Computed values

Within rev-vdW-DF2, Na4HF3 in Pm-3m is found to have a bulk modulus K of 39 GPa. Ni2Al5 in P63/mmc was studied in EAM (force field) (remark: doubtful: it relaxed to a cell whose proportions differ from the given one's by over 8%), where its bulk modulus K equals 86 GPa. Within PBE, ordered Mg0.5Zn0.5Se in P3m1 is found to have a bulk modulus K of 50 GPa. YAlGaN3 in Cc was studied in PET-OMat-S (machine-learned potential), where its bulk modulus K equals 154 GPa. Within PBE, ordered LiBr0.25Cl0.75 in Pm-3m is found to have a bulk modulus K of 31 GPa. Within EAM (force field), FeNi4 in C2/m is found to have a bulk modulus K of 204 GPa. Na2AgCuI4 in P-42m was studied in PBE, where its bulk modulus K equals 18 GPa. Within PBE, TaSiC2 in P3m1 is found to have a bulk modulus K of 197 GPa. ordered W0.5Mo0.5Si2 in Cmmm was studied in MACE-MPA-0 (machine-learned potential), where its bulk modulus K equals 277 GPa. Within r2SCAN, Mg8SiGe3 in Pm-3m is found to have a bulk modulus K of 57 GPa. Within MACE-MPA-0 (machine-learned potential), Cd5Zn3S4Se4 in Cm is found to have a bulk modulus K of 48 GPa. xenotime YPO4 in I4_1/amd was studied in PBE, where its bulk modulus K equals 132 GPa. Experimentally, it has a bulk modulus of 149 GPa (zircon, 300 K, synchrotron powder XRD). Within PBEsol, ordered InP0.75As0.25 in Cm is found to have a bulk modulus K of 65 GPa. Within MACE-MPA-0 (machine-learned potential), ordered Zn0.5Cd0.5O in P4/mmm is found to have a bulk modulus K of 146 GPa. Within MACE-MPA-0 (machine-learned potential), CrCS in Pmn2_1 (remark: doubtful: it relaxed to a cell whose proportions differ from the given one's by over 8%) is found to have a bulk modulus K of 70 GPa. Sr3Si6N2O12 in P-3 was studied in MACE-MPA-0+D3(BJ) (machine-learned potential), where its bulk modulus K equals 73 GPa. Within PET-OMat-S (machine-learned potential), AuCu4Al5 in Cm is found to have a bulk modulus K of 108 GPa. Co2NiRuSi8 in P4/mmm was studied in PET-OMat-S (machine-learned potential), where its bulk modulus K equals 162 GPa. Within PBE, bcc K is found to have a bulk modulus K of 7 GPa. In the lab, it shows a bulk modulus of 3.2 GPa (bcc, 298 K). Hf4CP4 in I4/mmm was studied in PET-OMat-S+D3(BJ) (machine-learned potential) (remark: doubtful: the cell is unstable against strain in DFT), where its bulk modulus K equals 95 GPa. Within MACE-MPA-0 (machine-learned potential), HfNbGe2O8 in P422 is found to have a bulk modulus K of 219 GPa. Within MACE-MPA-0 (machine-learned potential), Rb2KAuO in P4/mmm is found to have a bulk modulus K of 15 GPa. ordered InSe0.5S0.5 in C2/m was studied in LDA, where its bulk modulus K equals 43 GPa. HfZr3Nb2C3N3 in Pm was studied in PET-OMat-S (machine-learned potential), where its bulk modulus K equals 248 GPa. Within r2SCAN, MgO in Fm-3m is found to have a bulk modulus K of 167 GPa. Measurements on it find a bulk modulus of 167 GPa (room temperature or extrapolated to static limit). Zn5S2Se2Te in Imm2 was studied in Stillinger-Weber (force field), where its bulk modulus K equals 87 GPa. InGa2Al2AsP4 in Cm was studied in GFN1-xTB (tight binding), where its bulk modulus K equals 69 GPa. Within PET-OMat-S (machine-learned potential), Nb2GeS in Imm2 is found to have a bulk modulus K of 162 GPa. Pd5Au3 in I4/mmm was studied in EAM (force field), where its bulk modulus K equals 179 GPa. Within PBEsol, IrPd2NiGe2 in P4/nmm is found to have a bulk modulus K of 189 GPa. ZrWC2 in P-6m2 was studied in PET-OMat-S (machine-learned potential), where its bulk modulus K equals 267 GPa. CdMnSe2 in R3m was studied in MACE-MPA-0+D3(BJ) (machine-learned potential), where its bulk modulus K equals 44 GPa.